DFT results

V3W2 in C2/m was studied in GGA-PBEsol, where its bulk modulus K equals 247 GPa.
Be4Zn2Se5Te in P3m1 (+1% (0001) biaxial strain, out-of-plane dimension fixed) was studied in GGA-PBEsol, where its strain energy per atom equals 1.876 meV per atom and its mean biaxial stress (tension positive) equals 1.596 GPa.
MnAl in Pm-3m (+1.5% uniaxial strain along [111], other dimensions held) was studied in TM, where its calculated band-gap energy equals 0.00 eV.
Within LDA, La2P in I4/mmm (-0.75% biaxial strain in the (001) plane) is found to have a near-Fermi-level density of states (DOS, window half-width ≈ 0.2 eV) of 1.163 states/eV per atom, a strain energy per atom of 1.226 meV per atom and a mean biaxial stress (tension positive) of -1.042 GPa.
EuHg in Pm-3m (relaxed from Pnma) was studied in r²SCAN, where its V/N equals 28.6 Å³/atom. In the lab, EuHg (Pm-3m) shows a volume of 29.21 Å³/atom (diffraction).
Ca2Co2NiGe2 in Pmma was studied in GGA-PBE, where its E_f equals -0.37 eV atom⁻¹.
Hf2Co3Si in P6_3/mmc was studied in HSE, where its V/N equals 13.3 Å³/atom.
Within WC, CdZnTe2 in P3m1 is found to have a calculated smallest valence-to-conduction band gap at the same k-point of 0.595 eV.
Cd3ZnS3Se in Amm2 was studied in r²SCAN, where its E_f equals -0.79 eV atom⁻¹.
ScPd6Pb2 in P-62m was studied in GGA-PBEsol, where its bulk modulus K equals 132 GPa.
Within GGA-PBEsol, Mg2VO3 in Immm (-1% uniaxial strain along [010]) is found to have a CBM effective mass of 0.40 m_e.
Within HSE, VPd6In in P4/mmm is found to have a largest local magnetic moment (spin contribution) of 1.476 μB.
Within SevenNet-0 (machine-learned potential), Ta2Mn3Co in R-3m is found to have a V/N of 13.1 Å³/atom.
Within LDA, CaFePtSi2 in I-4m2 is found to have a calculated band-gap energy of 0.00 eV.
MgBe3S3Se in Pmm2 was studied in mBEEF, where its reciprocal of the direction-averaged inverse hole effective mass equals 0.671 m_e.
Within PET-OMat-S (machine-learned potential), SrLa3Mg4 in P4/mmm is found to have an E_f of -0.08 eV atom⁻¹.
Y3PbC in Pm-3m (+1.6% biaxial strain in the (110) plane, other dimensions held) was studied in GGA-PBEsol, where its near-Fermi-level density of states (DOS, window half-width ≈ 0.2 eV) equals 0.471 states/eV per atom, its strain energy per atom equals 7.222 meV per atom and its mean biaxial stress (tension positive) equals 3.106 GPa.
CH4 in I-43m was studied in HSE06+D3, where its E_onset (α = 10 μm⁻¹) equals 9.876 eV, its reflectance R at λ = 589 nm equals 2.422 %, its refractive index at a wavelength of 589 nm equals 1.369, its k (589 nm) equals 0.000, its refractive index at a wavelength of 193 nm equals 1.444 and its k (193 nm) equals 0.000.
CaBi2GeO6 in R3 (constrained to the CaBi2NbO6 lattice) was studied in HSE, where its calculated band-gap energy equals 3.77 eV.
TaIrGe in P-42m was studied in HSE, where its near-Fermi-level density of states (DOS, window half-width ≈ 0.4 eV) equals 0.078 states/eV per atom.
K2CdTiO4 in I-4 was studied in r²SCAN (remark: doubtful), where its reciprocal of the direction-averaged inverse hole effective mass equals 6.502 m_e.
GaAl4BP6 in Cm (+2% uniaxial deformation along [010]) was studied in GFN1-xTB (tight binding), where its strain energy per atom equals 2.601 meV per atom and its σ_uniaxial (tensile > 0) equals 2.066 GPa.
MgPbSSe in R3m (+1.2% uniaxial deformation along [0001]) was studied in GGA-PBEsol (remark: doubtful), where its ⟨ε∞⟩ equals 10.09 and its isotropically averaged refractive index n(λ → ∞) equals 3.176.
Within GGA-PBEsol, AgBiTe2 in R-3m (R-3m starting geometry) is found to have a V/N of 28.0 Å³/atom. As measured, AgBiTe2 (P-3m1) has a volume of 29.89 Å³/atom (diffraction).